Computed values

In the lab, C18H12F4 (P-1) shows a = 6.752, b = 7.414, c = 7.515 Å (single crystal, 183 K, single-crystal X-ray diffraction, on the paper's own axes). We ran HSE06+D3 on C18H12F4 [P-1] (uniaxial [010] strain of -2%) and found that its lattice constant a is 6.748 angstrom, its lattice parameter b is 7.148 angstrom, its unit-cell parameter c is 7.691 angstrom, its calculated density is 1.467 g cm⁻³, its average nearest-neighbor distance is 1.165 angstrom and its shortest C nearest-neighbour distance is 1.080 angstrom. When Mg3Zn2Se2Te3 [Imm2] is calculated with GGA-PBEsol, the volume per atom is 28.5 Å^3/atom.